[HSE06 hybrid DFT] Cd2O(OH)2 in P-3m1, trigonal: theoretical VBM–CBM gap = 2.20 eV
[DD-r2SCANH] tetragonal sodium tetrathiophosphate: theoretical VBM–CBM gap = 4.32 eV; vs measured: band gap 4.05 eV (powder, UV-vis diffuse reflectance)
[PBE0] chalcopyrite NaPN2 in I-42d: theoretical VBM–CBM gap = 6.93 eV
[HSE06 with spin-orbit coupling] ScOI in R-3m: theoretical VBM–CBM gap = 1.81 eV
[G0W0 with spin-orbit coupling] Na3As7 in R3m: theoretical VBM–CBM gap = 0.96 eV
[r2SCAN+rVV10] SrMg2In2 in I4/mmm, tetragonal: theoretical VBM–CBM gap = 0.00 eV
[HSE06 hybrid DFT] Li3Zn3PS3 in Cmc21, orthorhombic: theoretical VBM–CBM gap = 2.66 eV
[r2SCAN meta-GGA] Heusler YPd2Sb: theoretical VBM–CBM gap = 0.00 eV
[HSE06 hybrid DFT] gallium(III) phosphate (GaPO4) in C2221, orthorhombic: theoretical VBM–CBM gap = 6.62 eV; vs measured: GaPO4 (P3121): band gap 7.1 eV
[r2SCAN meta-GGA] PbSi2O5 in C2: theoretical VBM–CBM gap = 3.60 eV
[HSE06 hybrid DFT] K2TeI2Cl4 in I4/m, tetragonal: theoretical VBM–CBM gap = 2.59 eV
[HSE06 hybrid DFT] K4AgGaS4 in I222, orthorhombic: theoretical VBM–CBM gap = 3.21 eV
[r2SCAN+rVV10] K2SnSi2O7 in R-3, rhombohedral: theoretical VBM–CBM gap = 4.78 eV
[r2SCAN+rVV10] Li2CN2 in I4/mmm: theoretical VBM–CBM gap = 3.93 eV
[evGW0] Li2LaSiN3 in C2/m: theoretical VBM–CBM gap = 3.12 eV
[r2SCAN+rVV10] antimony selenide iodide (SbSeI) in F-43m, cubic: theoretical VBM–CBM gap = 1.53 eV; vs measured: SbSeI (Pnma): band gap 1.66 eV (indirect)
[HSE06 hybrid DFT] silver monoiodide (AgI) in P63/mmc, hexagonal: theoretical VBM–CBM gap = 2.16 eV; vs measured: AgI (P63mc): band gap 2.8 eV
[HSE06 hybrid DFT] CaNbOF5 in I4mm, tetragonal: theoretical VBM–CBM gap = 6.28 eV
[HSE06 hybrid DFT] Na2Tl2OBr2 in I4/mmm, tetragonal: theoretical VBM–CBM gap = 3.18 eV
[HSE06 hybrid DFT] KBi(SO4)2 in P-3, trigonal: theoretical VBM–CBM gap = 5.90 eV
[HSE06 hybrid DFT] Na3ScF6 in Fm-3m: theoretical VBM–CBM gap = 7.88 eV
[r2SCAN meta-GGA] Sr3Be2P2F4 in I4/mmm, tetragonal: theoretical VBM–CBM gap = 1.80 eV
[HSE06 hybrid DFT] Cs2AgSbTe4 in I-42m, tetragonal: theoretical VBM–CBM gap = 0.92 eV
[HSE06 hybrid DFT] germanous chloride (GeCl2) in P41212, tetragonal: theoretical VBM–CBM gap = 3.23 eV
[HSE06 hybrid DFT] elpasolite cesium sodium yttrium fluoride in Fm-3m, cubic: theoretical VBM–CBM gap = 9.12 eV
[r2SCAN+rVV10] TaC2O4 in Fmmm, orthorhombic: theoretical VBM–CBM gap = 1.70 eV
[r2SCAN+rVV10] CaPbPoTe in P4/mmm, tetragonal: theoretical VBM–CBM gap = 0.89 eV
[r2SCAN meta-GGA] Nd2W2O7(TeO3)2 in P-1 (remark: 4f levels left out): theoretical VBM–CBM gap = 3.64 eV
[r2SCAN+rVV10] CsZn2Sb2 in I4/mmm: theoretical VBM–CBM gap = 0.00 eV
[r2SCAN meta-GGA] LiMgH3 in R3c: theoretical VBM–CBM gap = 4.69 eV
[r2SCAN+rVV10] Li2Mg2PN in R-3m, rhombohedral: theoretical VBM–CBM gap = 1.89 eV
[HSE06 hybrid DFT] Ba3CuZnSb3 in P-6, hexagonal: theoretical VBM–CBM gap = 0.54 eV